Calculated properties

| Crystal | Symmetry | Case | Theory | Remark | Result | experiment |
|---|---|---|---|---|---|---|
| hexagonal La-Pd compound LaPd5 | P6/mmm, no. 191 | - | DFT (r2SCAN) | - | D(E) averaged from about 0.2 eV below to about 0.2 eV above E_F 0.795 states/eV per atom | - |
| tetragonal Zr-Cd compound ZrCd2 | I4/mmm, no. 139 | -1.5% isotropic strain within the (001) plane | DFT (PBEsol) | - | D(E) averaged from about 0.2 eV below to about 0.2 eV above E_F 0.627 states/eV per atom; Fermi-surface average of v_F 5.596 10⁵ m/s; mean biaxial stress (tension positive) -1.593 GPa | - |
| orthorhombic AlC2N | Pmm2, no. 25 | - | revPBE | - | D(E) averaged from about 0.2 eV below to about 0.2 eV above E_F 0.085 states/eV per atom | - |
| NbTaSi2 | Pmmm | on the lattice of VTaSi2 | DFT-LDA | - | D(E) averaged from about 0.2 eV below to about 0.2 eV above E_F 0.443 states/eV per atom; Fermi-surface average of v_F 7.440 10⁵ m/s | - |
| rhombohedral Cd-Ga compound Cd3Ga | R-3m, no. 166 | - | DFT (PBEsol) | - | D(E) averaged from about 0.2 eV below to about 0.2 eV above E_F 0.344 states/eV per atom; Fermi-surface average of v_F 9.467 10⁵ m/s | - |
| rhombohedral La-Ag-Zn-Ga compound La2Ag4ZnGa | R-3m, no. 166 | - | DFT-LDA | - | D(E) averaged from about 0.2 eV below to about 0.2 eV above E_F 0.522 states/eV per atom | - |
| monoclinic C2Mo3N2Nb | Pm, no. 6 | -2.4% isotropic strain within the (010) plane | DFT-LDA | - | D(E) averaged from about 0.2 eV below to about 0.2 eV above E_F 0.282 states/eV per atom; E(ε) − E(0) 31.39 meV atom⁻¹; mean biaxial stress (tension positive) -20.57 GPa | - |
| 1T-Se2Ti | - | +2% isotropic strain within the (0001) plane | DFT-LDA | doubtful: the average over energy may be far from the value at the Fermi level itself, and can even change the other way | D(E) averaged from about 0.2 eV below to about 0.2 eV above E_F 0.343 states/eV per atom | - |
| monoclinic hafnium zirconium nitride (HfZr3N4) | C2/m, no. 12 | under uniaxial strain of -1% in the [100] direction | DFT (r2SCAN) | - | D(E) averaged from about 0.2 eV below to about 0.2 eV above E_F 0.310 states/eV per atom; E(ε) − E(0) 1.326 meV atom⁻¹; uniaxial stress (+ tensile, − compressive) -3.460 GPa | - |
| hexagonal manganese boride (MnB2) | P6/mmm, no. 191 | - | DFT (PBEsol) | not the ground state | D(E) averaged from about 0.2 eV below to about 0.2 eV above E_F 0.311 states/eV per atom; Fermi-surface average of v_F 4.994 10⁵ m/s; spin polarization ratio near the Fermi energy -1.55 %; largest single-site spin moment (m_max) 1.720 μ_B | ordered moment = 2.6 μB (powder, for Mn, neutron diffraction) |
| Pt6GeSi2 | P31m | +1.5% biaxial strain in the (0001) plane | WC | doubtful: the cell's symmetry or starting geometry may have kept it from a lower structure | D(E) averaged from about 0.2 eV below to about 0.2 eV above E_F 0.181 states/eV per atom | - |
| SrSc2PbO6 | P4/mmm | - | WC | - | D(E) averaged from about 0.2 eV below to about 0.2 eV above E_F 0.970 states/eV per atom | - |
| orthorhombic Ge2Si2TaTi | F222, no. 22 | - | vdW-DF | - | D(E) averaged from about 0.2 eV below to about 0.2 eV above E_F 0.345 states/eV per atom | - |
| niobium molybdenum sulfide (NbMoS4) | - | nanosheet | rSCAN | - | D(E) averaged from about 0.2 eV below to about 0.2 eV above E_F 0.443 states/eV per atom | - |
| trigonal Ge2PbSnTe5 | P3m1, no. 156 | -1% isotropic strain within the (0001) plane | revPBE | doubtful | D(E) averaged from about 0.2 eV below to about 0.2 eV above E_F 0.473 states/eV per atom | - |
| Al2AsN | Cm | +1% biaxial strain in the (010) plane, other dimensions held | revTPSS | - | D(E) averaged from about 0.2 eV below to about 0.2 eV above E_F 0.044 states/eV per atom | - |